| Compound | Space group | Case | Theory | Remark | Result | measured |
|---|---|---|---|---|---|---|
| orthorhombic lead difluoride | - | +3.6% (001) biaxial strain | DFT-LDA | - | electron effective mass m* 0.81 m0 | - |
| TiNbC₂ | No. 166 | shear strain of +1.8% between the [11̄00] and [112̄0] directions | r2SCAN meta-GGA | - | theoretical electronic band gap 0.0 eV | - |
| PdCo | No. 166 | - | DFT (PBEsol) | - | near-Fermi-level density of states (DOS, window half-width ≈ 0.2 eV) 1.160 states/eV per atom; avg. Fermi velocity v_F 3.403 10⁵ m/s; near-E_F spin polarization -74.62 %; maximum local spin moment 1.966 μ_B | PdCo (phase not stated): ordered moment 2 μB (for Co, neutron diffraction) |
| Ag3BO3 | R-3c | +1.5% biaxial strain in the (0001) plane, other dimensions held | DFT (PBE) | doubtful | reciprocal of the direction-averaged inverse hole effective mass 3.131 m0 | - |
| W₃ReO₁₂ | No. 123 | - | SevenNet-l3i5 (machine-learned potential) | - | cell volume per atom 14 Å³ per atom | - |
| WVCN | No. 6 | in the WNbCN lattice | r2SCAN meta-GGA | - | ⟨d_NN⟩ 2.034 Å; mean distance between the V site and its first-shell neighbors 2.156 Å | - |
| Al₃As₂P | No. 156 | - | PET-MAD-S 1.6 (machine-learned potential) | without LO-TO splitting | highest Γ-point phonon frequency 430 cm^-1 | - |
| MgCd₄Se₃Te₂ | No. 160 | - | SCAN | - | reciprocal of the direction-averaged inverse hole effective mass 0.279 m0 | - |
| PtSnSe | No. 198 | - | DFT (PBE) | - | cell volume per atom 22 Å³ per atom | - |
| In₄As₃P | No. 215 | - | PBE+D3(BJ) | doubtful | frequency of the lowest Γ-point optical mode (negative values denote imaginary frequencies) 48.28 cm^-1 | - |
| CsCrSiO4 | Pnma | - | PBE+U | - | formation energy -2.6 eV/atom | - |
| SnReSe₄ | No. 164 | pressurized to 1.5 GPa | rev-vdW-DF2 | - | volumetric strain -3.512 % | - |
| orthorhombic magnesium silicon nitride | - | - | PBE+D3(BJ) | - | formation energy -1.4 eV/atom | - |
| Hf₂SSe₃ | - | free-standing 2D crystal | HSE06@PBE | - | VBM depth below vacuum 6.0 eV | - |
| YSc₂Al₂N₅ | No. 166 | 40% unlike-species pairs, R3m ordering | DFT (PBEsol) | - | cell volume per atom 11 Å³ per atom | - |
| Heusler Ni₂MnSb | - | - | DFT (PBEsol) | - | theoretical density 9.185 g/cc; ⟨d_NN⟩ 2.585 Å; a 5.969 Å; avg. NN distance at the Sb site (8 neighbors) 2.585 Å | a = 6.001 Å (L2_1) |
| GaAuSb | No. 129 | - | DFT (PBEsol) | - | formation energy 0.1 eV/atom | - |
| α-trimagnesium dibismuthide | - | - | DFT (PBE) | doubtful | single-crystal elastic constant C44 14.56 GPa; Poisson's ratio (Voigt–Reuss–Hill average) 0.335; aggregate compressional wave velocity V_P 3.230 km s⁻¹; polycrystalline transverse sound velocity 1.610 km s⁻¹; Debye temperature from elastic constants 175.1 K | longitudinal speed of sound 3.12 km/s (polycrystal, resonant ultrasound spectroscopy), transverse speed of sound 1.52 km/s, Debye temperature 175 K (single crystal, calorimetric, T^3 term of low-temperature heat capacity) |
| MgCdSn₂O₆ | No. 31 | +1.5% biaxial strain in (001), no Poisson relaxation | DFT (PBEsol) | - | ⟨d_NN⟩ 2.103 Å; minimum distance from O to its nearest neighbors 2.065 Å; longest O–X distance (X = first-shell neighbor) 2.453 Å | - |
| Ti₂VMn₂Zn₃ | No. 38 | - | revPBE | doubtful | theoretical electronic band gap 0.0 eV | - |
| fcc nickel | - | - | WC | - | total magnetic moment per atom 0.6 μ_B/atom | saturation moment per atom 0.616 μB (fcc, ground state, T = 0) |
| In3AlP4 | Pmmm | - | DFT-LDA | - | near-Fermi-level density of states (DOS, window half-width ≈ 0.2 eV) 0.333 states/eV per atom | - |
| SrGa₂TiO₆ | No. 155 | - | DFT (PBEsol) | - | cell volume per atom 11 Å³ per atom | - |
| InGaNAs | No. 156 | +3% strain along [0001], no Poisson relaxation | PET-MAD-S 1.6 (machine-learned potential) | - | strain energy E_s 9.099 meV/atom; longitudinal stress in uniaxial tension (+) or compression (−) 5.021 GPa | - |
| Cs₂SnCdCl₆ | No. 123 | in the Cs₂SnGeCl₆ lattice | MACE-MPA-0 (machine-learned potential) | without LO-TO splitting | highest Γ-point phonon frequency 229 cm^-1 | - |
| HfTi2Si2 | I4/mmm | - | DFT (PBE) | - | cell volume per atom 17 Å³ per atom | - |
| perovskite SrTaNO₂ | - | +2.4% biaxial strain in (001), no Poisson relaxation | DFT (PBEsol) | - | reciprocal of the direction-averaged inverse hole effective mass 0.360 m0; strain energy E_s 17.55 meV/atom; average in-plane stress (tensile positive) 8.979 GPa | - |
| alpha-manganese monotelluride | - | - | SCAN | - | theoretical minimum vertical band gap 1.097 eV | smallest direct gap 1.3 eV (NiAs type, approximate) |
| PdSe (palladium monoselenide) | No. 194 | - | DFT (PBEsol) | - | formation energy -0.3 eV/atom | - |
| InSb (indium monoantimonide) | No. 59 | +1% biaxial strain in (100), no Poisson relaxation | r2SCAN meta-GGA | - | near-Fermi-level density of states (DOS, window half-width ≈ 0.2 eV) 0.615 states/eV per atom; avg. Fermi velocity v_F 7.887 10⁵ m/s | - |
| Ba₂ZrTiO₆ | No. 38 | -3% (001) biaxial strain | DFT (PBEsol) | - | electron effective mass m* 0.61 m0 | - |
| ZnSiN₂ (zinc silicon nitride) | No. 156 | -1.2% (0001) biaxial strain | PET-OMat-S (machine-learned potential) | - | cell volume per atom 11 Å³ per atom | - |